BiInMgH in No. 129 / isotropic Eliashberg theory in PBEsol / superconducting temperature by isotropic Eliashberg theory 3.9 K
Ag2Ba in No. 191 / DFT (PBEsol) / logarithmic mean energy of the phonons that couple 6.6 meV / product of λ and the phonons' mean square energy 16 meV²
Ba3Ti3O12B2 in No. 189 / an independent-particle absorption spectrum (r²SCAN, shifted to HSE06's gap) / birefringence at 589 nm 0.156 / refractive index at 589 nm 2.11 / theoretical height of the onset of absorption above the band gap 0.45 eV
Rh5Ca2B4 in No. 69 / DFT (r2SCAN) / width of the hyperbolic range of photon energy 0.00 eV / chroma C* 5 / lightness L* 75 / redness a* 1 / yellowness b* 5 / least plasma energy over polarisations 3.27 eV
Ta3MoC4 in Pm-3m / DFT (r2SCAN) / net moment 0.00 μB/atom
NiSbS in P213 / DFT (r2SCAN) / width of the hyperbolic range of photon energy 0.00 eV / lightness L* 72 / yellowness b* -6 / least plasma energy over polarisations 2.47 eV / plasmonic quality −ε1/ε2 at 633 nm 0.00
Sn2SI2 in R-3m / hybrid DFT (HSE06) / theoretical band gap 1.19 eV
InPdCa2 in No. 225 / DFT (PBE) / volume 25.4 Å³/atom
SbSI in No. 156 / r²SCAN+rVV10 / volume 30.9 Å³/atom; vs lab value: SbSI (Pnma): volume 29.73 Å³/atom (diffraction)
ScI3 in No. 193 / hybrid DFT (HSE06) / theoretical band gap 2.09 eV
GaAcGeO5 in No. 55 / DFT (r2SCAN) / density-of-states mass of the electrons 0.31 mₑ / electron mass in the lightest direction 0.30 mₑ / electron mass in the heaviest direction 0.33 mₑ / electrons' distance to the next band at their edge 2.26 eV / density-of-states mass of the holes 1.76 mₑ / hole mass in the lightest direction 0.98 mₑ
PtKGe in No. 62 / DFT (r2SCAN) / density 8.05 g/cm³ / energy above competing phases 185 meV/atom / cohesive energy 3.78 eV/atom / states at Fermi level 0.59 per eV per atom